4H-silicon carbide (P6<sub>3</sub>mc), +1.2% equibiaxial strain in (0001) / DFT-PBE / calculated smallest direct gap: 3.377 eV; vs observed: unstrained SiC (3C, F-43m): smallest direct gap 6.0 eV (298 K)
HfGeO<sub>4</sub> (hafnium germanate) (P-4m2), at the lattice parameters of HfSnO<sub>4</sub> / DFT-HSE06 / calculated smallest direct gap: 1.778 eV
MgO (magnesia) (F-43m) / DFT-PBEsol / calculated smallest direct gap: 3.500 eV; vs observed: MgO (magnesia, Fm-3m): band gap 7.8 eV
ordered Cd<sub>0.5</sub>Zn<sub>0.5</sub>Se (P3m1) / DFT-HSE06 / calculated smallest direct gap: 1.791 eV; vs observed: Cd0.5Zn0.5Se (alloy, F-43m): band gap 2.1 eV (experimental value quoted from Adachi's 2009 compilation)
Pb2ZrSnO6 (P4mm) / HSE03 / calculated smallest direct gap: 3.654 eV
TlGeI<sub>3</sub> (R3m), -0.8% strain applied along the [0001] axis / GW (G₀W₀@PBE) / calculated smallest direct gap: 1.381 eV
InGa<sub>2</sub>N<sub>3</sub> (P3m1), +2.25% [11-20]/[0001] shear strain / HSE06@PBE / calculated smallest direct gap: 1.355 eV
Ba<sub>2</sub>ZrSnO<sub>6</sub> (P4/mmm), +1.2% equibiaxial strain in (001) / HSE06@PBE / calculated smallest direct gap: 4.239 eV; vs observed: unstrained BaZr0.5Sn0.5O3 (alloy, Pm-3m): band gap 4.2 eV (UV-vis diffuse reflectance at room temperature)
ordered AlSb<sub>0.25</sub>P<sub>0.75</sub> (P-43m), -1% strain applied along the [001] axis / GW (G₀W₀@PBE) / calculated smallest direct gap: 1.113 eV
Ba4Hf3ZrS12 (P-1), -2% uniaxial strain along [001] / HSE06@PBE / calculated smallest direct gap: 2.156 eV
AlPO<sub>4</sub> (aluminum orthophosphate) (I-4) / GW (G₀W₀@PBE) / calculated smallest direct gap: 8.959 eV
NaOH (R3m) / PBE0@PBE / calculated smallest direct gap: 5.975 eV
tetragonal WO3 (P4/ncc) / HSE06@PBE / calculated smallest direct gap: 2.374 eV; vs observed: WO3 (P21/c): smallest direct gap 3.5 eV (direct optical gap, photoelectrochemical)
CuAu-ordered Ga2PAs (P-4m2) / GW (G₀W₀@PBE) / calculated smallest direct gap: 1.869 eV; vs observed: GaP0.5As0.5 (alloy, F-43m): smallest direct gap 2.04 eV (polycrystal, 1e+17 carriers per cm³, 300 K, electroreflectance)
ordered RuGe<sub>0.25</sub>Si<sub>0.75</sub> (R3) / GW (G₀W₀@PBEsol) (remark: doubtful: the step to a band edge, which was taken from another method's bands, may not hold here) / calculated smallest direct gap: 0.350 eV
Ba2STe (R-3m), +0.75% biaxial strain in the (0001) plane / HSE06@PBE / calculated smallest direct gap: 2.728 eV